Calculated properties

compound; space group; case; measured; theory; remark; result
ReAsF; P-6m2; at 1.5 GPa; -; optB86b-vdW; -; cell volume per atom 15 Å^3/atom
lithium strontium tantalum oxide Li2SrTa2O7; I4/mmm; +2.4% biaxial strain in the (001) plane; -; SevenNet-l3i5 (machine-learned potential); -; "total energy per atom referenced to zero strain 14.32 meV/atom; mean biaxial stress (tension positive) 7.622 GPa"
cubic barium zirconium oxide; Pm-3m; +3% biaxial strain in the (001) plane, other dimensions held; -; AM05; -; "total energy per atom referenced to zero strain 29.61 meV/atom; mean biaxial stress (tension positive) 9.941 GPa"
Sn2GeSiO8; I-4; +1.5% biaxial strain in the (100) plane; -; HSE06 hybrid DFT; -; theoretical direct gap Eg,dir 3.227 eV
ordered In0.5Ga0.5P0.5As0.5; R3m; -; -; DFT (PBEsol); -; theoretical E_gap 0.0 eV
tantalum niobium molybdenum carbide Ta2Nb3MoC6; P3m1; -; -; PET-OMAD-S (machine-learned potential); -; enthalpy of formation -0.5 eV atom⁻¹
As3N5; Imm2; -1.2% biaxial strain in the (100) plane; -; PBEsol+D3(BJ); -; electron effective mass m* 0.27 mₑ
lithium bismuthate (LiBiO3); R-3c; -1% biaxial strain in the (0001) plane; -; DFT (PBE); -; strain component in the direction normal to (0001) 0.896 %
Ta6CP5; P2/m; -; -; DFT (PBEsol); -; density of states N(E) averaged over approximately EF ± 0.4 eV 0.536 states/eV per atom
ordered Ba0.5Sr0.5WO4; I-4; -; -; PET-OMat-S (machine-learned potential); -; "elastic constant C44 24.43 GPa; Hill-averaged Poisson ratio 0.309; polycrystalline P-wave velocity 3.878 km/s; isotropic aggregate VS 2.037 km/s; Debye temperature from elastic constants 266.3 K"
cubic SrZrO3; Pm-3m; at 5 GPa; SrZrO3 (Pnma) at ambient pressure: volume = 13.79 Å³/atom (diffraction); SevenNet-l3i5 (machine-learned potential); -; cell volume per atom 14 Å^3/atom
4H-germanium; -; -; -; DFT-LDA; -; lowest optical-branch frequency at the BZ center (negative for an imaginary mode) 47.79 cm-1
lithium scandium cobalt selenide LiScCo4Se8; F-43m; -; -; r2SCAN meta-GGA; -; electron effective mass m* 0.74 mₑ
zinc thallium gallium oxide ZnTlGaO4; R3m; -; -; WC; -; electron effective mass m* 0.12 mₑ
ordered Ba0.5Ca0.5Hf0.5Zr0.5O3; I-4; -1% biaxial strain in the (100) plane; -; PBE0@PBE; -; theoretical E_gap 6.4 eV
yttrium indium nitride YInN2; P3m1; -; -; PW91; doubtful; mh* (harmonic average over directions) 0.461 mₑ